formula, symmetry, case, method, remark, highest Γ-point phonon frequency [cm^-1], lab value
indium monosulfide, No. 140, -, DFT (r2SCAN), without LO-TO splitting, 338, "InS (Pnnm): highest zone-centre phonon = 317.6 cm⁻¹ (single crystal, 300 K, Raman scattering)"
antifluorite potassium selenide, -, (001) in-plane biaxial strain of -1.5%, DFT (PBEsol), without LO-TO splitting, 128, -
PtCuAl3, No. 156, (0001) in-plane biaxial strain of -1%, DFT (PBE), without LO-TO splitting, 358, -
Sb2Se2Te, R3m, +3% biaxial strain in the (0001) plane, PET-MAD-S 1.6+D3(BJ) (machine-learned potential), without LO-TO splitting, 183, -
B2 AuCd, No. 221, (001) in-plane biaxial strain of +1.6%, revPBE, without LO-TO splitting, 121, -
Ti3NbN4, No. 123, -, SevenNet-l3i5 (machine-learned potential), without LO-TO splitting, 556, -
CdZnS2, P-4m2, -, PET-MAD-S 1.6 (machine-learned potential), without LO-TO splitting, 314, -
Y2Sc5InN8, No. 123, -, DFT (PBEsol), without LO-TO splitting, 626, -